| formula | space group | case | lab value | functional | result |
|---|---|---|---|---|---|
| Cu3Au-type PtCu<sub>3</sub> | - | - | formation enthalpy = -43.19 kJ/mol, or -0.1119 eV/atom (powder, direct synthesis calorimetry) | r2SCAN meta-GGA | formation energy per atom -0.16 eV/atom |
| HfTiS4 | I41/amd | - | - | GGA-PBE | volume 22.3 Å3/atom |
| PtNi3Ge2Si2 | Amm2 | - | - | r2SCAN+rVV10 | density of states N(E) averaged over approximately E<sub>F</sub> ± 0.2 eV 0.274 states/eV per atom |
| MgAl2Se4 | - | sheet | - | GGA-PBE | computed lowest direct bandgap 1.366 eV |